Computed values

- Mg5 Sc3 [No. 139], neutral Mg_Sc (8-fold site), 32-atom cell: OFR2 average DOS within approximately ±0.4 eV of the Fermi level 0.865 states/eV per atom
- Y5Ru4Ni [P4/mmm], (110) surface, 9.5 Å film: HISS workfunction 3.41 eV
- Mg2In4Ga [P1], Sn substituting for In (site 8 of 8), 1 in 16: LDA average DOS within approximately ±0.4 eV of the Fermi level 0.406 states/eV per atom
- alpha-germanium selenide [No. 62], S_Se, 1 in 16: HSE06 computed largest eigenvalue gap in the neighborhood of the Fermi level 1.373 eV, computed energy gap between occupied and unoccupied states 1.373 eV [measured: undoped GeSe (Pnma): band gap 1.0 eV (single crystal, optical absorption)]
- As1 Cu4 [No. 87], (110)-oriented surface, 8.2 Å film: LDA average DOS within approximately ±0.2 eV of the Fermi level 0.351 states/eV per atom
- HfRhAs, (10-10) film, about 11 Å thick (on the ordered crystal's own axes), with Cr for the outermost Hf: HSE06 average DOS within approximately ±0.2 eV of the Fermi level 0.352 states/eV per atom, spin polarisation near the Fermi level -1.44 %, maximum local spin moment 3.711 Bohr magnetons
- Pd4Ni5 [I4/mmm]: LDA average DOS within approximately ±0.4 eV of the Fermi level 1.570 states/eV per atom, spin polarisation near the Fermi level -51.30 %, maximum local spin moment 0.724 Bohr magnetons
- Cr5 Cs1 S8 [No. 12], neutral V_Cr (site 3 of 3), 28-atom cell, from the pure elements: r2SCAN (remark: not the ground state) E_form 4.42 eV
- Ca5 Sr3 [No. 166], (11-20)-oriented surface, 10.0 Å film: r2SCAN+SOC computed band gap Eg 0.00 eV
- P3 Pd4 Sr2 [No. 119], (100)-oriented surface, 8.4 Å film: r2SCAN γ_surf 1.19 J/m^2
- RbLiHgF6 [P312], neutral Hg interstitial, 27-atom cell: r2SCAN+SOC average DOS within approximately ±0.4 eV of the Fermi level 0.429 states/eV per atom
- Cu4 Pd5 [No. 139], neutral V_Pd (next to 6 Cu and 6 Pd), 27-atom cell: r2SCAN+D3(BJ)-ATM average DOS within approximately ±0.4 eV of the Fermi level 0.830 states/eV per atom
- Se2 Te1 Zn3 [No. 186]: r2SCAN heat of formation -0.72 eV/atom
- O6 Rh1 Sc1 Sr3 [No. 167]: HSE06 computed largest eigenvalue gap in the neighborhood of the Fermi level 4.251 eV, computed energy gap between occupied and unoccupied states 4.251 eV
- Ag2 Al1 Mn2 S6 [No. 12], (110)-oriented surface, 9.7 Å film: r2SCAN (remark: doubtful: it includes the strain energy of another functional's geometry) γ_surf 0.50 J/m^2
- benitoite-type BaSi4O9: mBJ computed largest eigenvalue gap in the neighborhood of the Fermi level 6.746 eV, computed energy gap between occupied and unoccupied states 6.746 eV
- NiTa2O6 [P42/mnm]: r2SCAN+rVV10 maximum local spin moment 1.695 Bohr magnetons [measured: ordered moment 1.6 μB (for Ni, 1.5 K, neutron powder diffraction)]
- K1 Na1 Nb1 O5 Sm1 [No. 129], (100)-oriented surface, 5.6 Å film: HISS (remark: doubtful: it includes the strain energy of another functional's geometry) γ_surf 0.22 J/m^2
- N1 O3 Zr8 [No. 12], neutral V_Zr (site 2 of 3), 36-atom cell: r2SCAN average DOS within approximately ±0.4 eV of the Fermi level 0.496 states/eV per atom
- chromium dinitride (CrN2) [No. 187], neutral N_i, 36-atom cell: r2SCAN+rVV10 computed energy gap between occupied and unoccupied states 0.163 eV
- Mn2 Nb1 V1 [No. 123]: PBEsol atomic volume 12.7 A^3/atom
- chalcopyrite CdSiAs2 [I-42d], Be substituting for Cd, 1 in 8: PBEsol computed largest eigenvalue gap in the neighborhood of the Fermi level 0.797 eV, computed energy gap between occupied and unoccupied states 0.797 eV [measured: undoped CdSiAs2 (chalcopyrite, I-42d): band gap 1.55 eV (298 K, direct)]
- Ag2 Mg1 Zn1 [No. 123]: SG4 atomic volume 16.3 A^3/atom [measured: Ag2 Mg1 Zn1 (Fm-3m): volume 16.78 Å³/atom (diffraction)]
- rocksalt tin arsenide, (110)-oriented surface, 8.1 Å film: r2SCAN+rVV10 (remark: doubtful: it includes the strain energy of another functional's geometry) γ_surf 0.69 J/m^2
- Cr1 Ti2 Zn1 [No. 123], (110)-oriented surface, 10.8 Å film: vdW-DF2 (remark: doubtful: it includes the strain energy of another functional's geometry) γ_surf 1.95 J/m^2
- C2 N1 Si3 W6 [No. 3]: HSE06 average DOS within approximately ±0.4 eV of the Fermi level 0.335 states/eV per atom, ΔH_mix relative to W2SiN (Pmm2) and W2SiC (Pmm2) -10.48 meV/atom
- ZrNb2WN4 [P3m1], (11-20) surface, 7.4 Å film: r2SCAN avg. NN distance rNN 2.091 angstrom, geometric slab thickness excluding atomic radii 6.148 angstrom, smallest interatomic separation 1.987 angstrom
- Mg5Ag2Zn [Pbam], Li substituting for Zn, 1 in 4: SevenNet-l3i5 (machine-learned potential) energy of substitution 0.05 eV
- Al6 Ru1 Si2 [No. 157]: r2SCAN+SOC average DOS within approximately ±0.4 eV of the Fermi level 0.281 states/eV per atom
- orthorhombic ruthenium diboride, (100)-oriented surface, 18.5 Å film: PBEsol γ_surf 2.90 J/m^2
- Al5 Mo1 [No. 167], Hg_Al (next to 9 Al and 3 Mo), 1 in 40: r2SCAN energy of substitution 1.35 eV
- Ti4AlSiC2 [P-6m2], neutral C interstitial, 32-atom cell, from the pure elements: mBEEF (remark: doubtful: it includes the strain energy of another functional's geometry) E_form 1.24 eV